According to DSH, fcc Ar (-0.8% biaxial strain parallel to (111)) (remark: doubtful: the differences between the cells may be largely numerical noise or rounding) has a computed lowest direct bandgap of 14.70 eV. Measurements on unstrained Ar (Fm-3m) find an optical gap of 12.06 eV (n=1 exciton in vacuum-ultraviolet absorption). According to TASK, tetragonal AgCdHgBSe4 [I-4, tetragonal] (+3% strain along the [100] axis, no transverse cell relaxation) has a computed lowest direct bandgap of 0.685 eV. According to r²SCAN+rVV10, CO2 phase III (under 4 GPa pressure) has a computed lowest direct bandgap of 7.859 eV. At the mBJ level, orthorhombic YBiO2Se [Cmcm, orthorhombic] (+1.2% biaxial strain parallel to (100)) shows a computed lowest direct bandgap of 2.646 eV. At the LDA (VWN) level, cubic Rb2AgRhF6 [Fm-3m, cubic] shows a computed lowest direct bandgap of 1.087 eV. According to DD-r²SCANH, tetragonal Ba2BiNbO6 [I4/m, tetragonal] (lattice fixed to that of Ba2TlNbO6) has a computed lowest direct bandgap of 3.471 eV. In the lab, Ba2BiNbO6 (double perovskite, R-3) shows a smallest direct gap of 3.24 eV (film, UV-vis transmission and reflection). According to r²SCAN+D3(BJ), rhombohedral LuZnPTe [R-3m, rhombohedral] has a computed lowest direct bandgap of 0.308 eV. At the HISS+SOC level, stannite-type Cu2ZnGeSe4 (+1% strain applied along the [110] axis) shows a computed lowest direct bandgap of 1.292 eV, an energy difference ΔE with respect to the unstrained lattice of 0.596 meV/atom and an axial stress under uniaxial loading (tensile positive) of 0.879 GPa. Measurements on unstrained Cu2ZnGeSe4 (I-4) find a band gap of 1.38 eV (powder, diffuse reflectance). At the r²SCAN level, orthorhombic Ba2BiInS5 [Cmc21, orthorhombic] shows a computed lowest direct bandgap of 2.254 eV. According to HSE, Ga3Al4As4Sb3 [R3m] has a computed lowest direct bandgap of 1.160 eV. At the HSE level, orthorhombic BaCaAl4Se4Te4 [C222, orthorhombic] (-0.75% strain applied along the [010] axis) shows a computed lowest direct bandgap of 3.309 eV. At the DD-RSH-CAM level, C18H16N2O4 [P-1] shows a computed lowest direct bandgap of 4.993 eV. According to HSE, Cu2CdGeSe2Te2 [C2] (-2.4% biaxial strain in the (010) plane, other dimensions held) has a computed lowest direct bandgap of 0.939 eV, an energy difference ΔE with respect to the unstrained lattice of 12.65 meV/atom and an average in-plane stress (tensile positive) of -3.120 GPa. At the GGA-PBEsol level, BaTiTe3 [P3m1] shows a computed lowest direct bandgap of 0.334 eV. At the r²SCAN level, monoclinic Li3VO4 [C2/m, monoclinic] shows a computed lowest direct bandgap of 1.242 eV. When Li3VO4 (Pmn21) is measured, the optical gap is 3.87 eV (single crystal, UV-visible transmission edge). According to HSEsol, tetragonal ZnLuAlSe4 [I-4, tetragonal] (under 1 GPa pressure) has a computed lowest direct bandgap of 2.848 eV and a median energy of optical excitations of 5.689 eV. At the DSH level, Al2PAs [R3m] (-2.4% biaxial strain in the (10-10) plane) shows a computed lowest direct bandgap of 2.928 eV. At the r²SCAN level, tetragonal InGa2AlAs4 [I-4, tetragonal] shows a computed lowest direct bandgap of 1.088 eV. According to mBEEF, orthorhombic Zn3Hg2S4Te [Imm2, orthorhombic] ((001) biaxial strain, ε∥ = +1.6%, ε⊥ = 0) has a computed lowest direct bandgap of 0.374 eV. At the HSE level, rhombohedral InAl6As3Sb4 [R3m, rhombohedral] shows a computed lowest direct bandgap of 0.568 eV. According to rMGGAC, SeS [P1] (+2% biaxial strain in the (001) plane) has a computed lowest direct bandgap of 2.825 eV. At the HSE level, Ca3NbN3 [Cmcm] shows a computed lowest direct bandgap of 1.280 eV and a hole eff. mass (directional harmonic avg.) of 0.496 m0. According to ωB97X, hexagonal PbO [P63mc, hexagonal] has a computed lowest direct bandgap of 6.822 eV. Experiment gives PbO (P4/nmm) a smallest direct gap of 2.84 eV (300 K, optical absorption). According to HSE, hexagonal InAl11O17 [P63/mmc, hexagonal] (+2% biaxial strain parallel to (10-10)) has a computed lowest direct bandgap of 4.830 eV.